Computed values

| Formula | Space group | System | Functional | Remark | Result | experiment |
|---|---|---|---|---|---|---|
| BrCd4PTe2 | Pmm2, orthorhombic | - | DFT (PBE) | - | energy of formation -0.4 eV per atom | - |
| Cs2LiSbI6 | Fm-3m | +1.5% biaxial strain in the (001) plane | PBE+D4 | - | computed smallest direct gap 2.060 eV | - |
| B4N3Sb | Cm, monoclinic | - | GFN1-xTB (tight binding) | - | density of states within about 0.2 eV of the Fermi level 0.106 states/eV per atom | - |
| hexagonal cadmium(II) selenide | - | -1.5% uniaxial strain along [0001] | bond-order (force field) | - | lowest optical phonon at the zone centre (negative if imaginary) 59.64 cm⁻¹ | - |
| MgCd3Zn2S6 | P3m1 | - | DFT (PBE) | - | mean electron mass 0.16 electron masses | - |
| NaLaSi4 | Pmmm | - | DFT (PBE) | - | density of states within about 0.2 eV of the Fermi level 0.527 states/eV per atom | - |
| CPbSnTa | P3m1, trigonal | - | DFT (PBE) | doubtful | mean Fermi velocity 4.385 10⁵ m/s | - |
| ordered SnSe0.75S0.25 | Pm-3m, cubic | +1.2% biaxial strain in the (111) plane | DFT (PBE) | - | volume 27 Å³ per atom | - |
| PtS2 | P-3m1 | - | PBE+D3(BJ) | - | lowest optical phonon at the zone centre (negative if imaginary) 293.8 cm⁻¹ | - |
| STeW | - | freestanding sheet | DFT (PBEsol) | - | lattice constant a 3.315 Å; lattice constant b 5.666 Å; mean distance to the nearest neighbour 2.495 Å; height between the outermost atoms 3.885 Å | - |
| AsBrSn2 | Amm2, orthorhombic | +3% uniaxial strain along [100], other dimensions held | rev-vdW-DF2 | - | mean distance to the nearest neighbour 2.851 Å; shortest distance from As to its first shell of neighbours 2.631 Å; longest distance from As to its first shell of neighbours 2.631 Å | - |
| cinnabar-type mercury(II) telluride | - | at 1 GPa | GW (G₀W₀@PBE) | - | computed band gap 0.9 eV | HgTe (zincblende, F-43m) at ambient pressure: band gap 0.0 eV (298 K, zero-gap, direct) |
| lead iron hafnium oxide (PbFe2HfO6) | R32, rhombohedral | - | DFT (PBE) | not the ground state | density of states within about 0.2 eV of the Fermi level 0.590 states/eV per atom; spin polarisation near the Fermi level -42.08 %; largest spin moment on one atom 2.953 μB | - |
| Co3Au intermetallic | Pm-3m, cubic | +4.5% uniaxial strain along [111] | DFT (PBE) | - | density of states within about 0.2 eV of the Fermi level 1.030 states/eV per atom; mean Fermi velocity 3.271 10⁵ m/s; spin polarisation near the Fermi level -73.02 %; largest spin moment on one atom 1.773 μB | - |
| TiAl | R-3m | - | DFT (PBEsol) | - | density of states within about 0.2 eV of the Fermi level 1.092 states/eV per atom | - |
| TiCoNi2Al2 intermetallic | Amm2, orthorhombic | - | MACE-MPA-0 (machine-learned potential) | - | volume 12 Å³ per atom | - |
| brookite titanium(IV) oxide | - | -3% uniaxial strain along [001], other dimensions held | PET-OMAD-S (machine-learned potential) | - | energy relative to the unstrained cell 9.350 meV/atom; uniaxial stress, positive in tension -9.637 GPa | - |
| ZrNBr | - | sheet, -1% biaxial strain in its plane | HSE06@PBE | - | electron affinity 3.7 eV | - |
| ordered In0.25Ga0.25Al0.5As0.5Sb0.5 | Pm, monoclinic | - | r2SCAN+rVV10 | - | computed band gap 0.0 eV | - |
| lacunar spinel GaMo4Se8 | - | - | MACE-MPA-0 (machine-learned potential) | - | volume 21 Å³ per atom | volume 20.20 Å³/atom (65 K, diffraction) |
| ordered Ti0.75Zr0.25O2 | Pmm2, orthorhombic | - | DFT (PBEsol) | doubtful | mean electron mass 1.37 electron masses | - |
| Au2AgInSn | P-6m2 | - | MACE-MPA-0 (machine-learned potential) | without LO-TO splitting | top optical phonon 135 cm⁻¹ | - |
| gold phosphide (Au2P3) | C2/m, monoclinic | - | DFT (PBEsol) | - | volume 19 Å³ per atom | volume 18.77 Å³/atom (diffraction) |
| calcium iron sulfide (CaFe2S4) | I41/amd, tetragonal | at 9 GPa | DFT (PBE) | - | net moment 0.0 μB per atom | - |